When cubic CaGeF<sub>6</sub> in #225 is calculated with HSE06 hybrid DFT (remark: doubtful), the hole mass (harmonic mean over directions) is 4.607 m_e.
We ran HSE06 hybrid DFT on monoclinic CaGeS<sub>2</sub> in #6 and found that its computed band gap is 0.97 eV.
When Ag2CdSiS4 in Pmn21 (+2.4% biaxial strain in the (010) plane) is calculated with r2SCAN meta-GGA, the energy relative to the unstrained cell is 5.854 meV/atom and the mean in-plane stress, positive in tension is 1.794 GPa.
When trigonal Y<sub>3</sub>HfAl<sub>8</sub> in #156 (same cell size and shape as Sc<sub>3</sub>HfAl<sub>8</sub>) is calculated with AM05, the density of states within about 0.4 eV of the Fermi level is 0.495 states/eV per atom.
When rhombohedral cadmium carbodiimide (CdCN<sub>2</sub>) in #166 (shear strain of +3% between the [0001] and [11-20] directions) is calculated with DFT (PBEsol) (remark: without LO-TO splitting), the highest zone-center phonon frequency is 2051 cm⁻¹.
We ran HSE06 hybrid DFT on tetragonal La<sub>2</sub>SbO<sub>2</sub> in #139 and found that its formation energy is -2.82 eV per atom.
When SrCO3 in Ama2 is calculated with HSE06 hybrid DFT, the computed band gap is 6.31 eV.
We ran HSE06 hybrid DFT on D022 MoNi3 in I4/mmm and found that its volume is 11.4 Å³ per atom. Experiment gives MoNi3 (Pmmn) a volume of 11.90 Å³/atom (diffraction).
We ran PET-OMat-S (machine-learned potential) on MgZrO3 in R-3 and found that its volume is 11.9 Å³ per atom.
We ran CHGNet 0.3.0 (machine-learned potential) on cubic WSnO<sub>4</sub> (remark: without LO-TO splitting) and found that its highest zone-center phonon frequency is 865 cm⁻¹. In experiments on it, the highest zone-centre phonon is 955.8 cm⁻¹ (Raman and infrared spectroscopy).
When monoclinic RaN<sub>2</sub> in #15 is calculated with r²SCAN+SOC, the volume is 20.1 Å³ per atom.
We ran AK13 on cubic gallium orthovanadate (GaVO<sub>4</sub>) in #227 and found that its hole mass (harmonic mean over directions) is 2.335 m_e.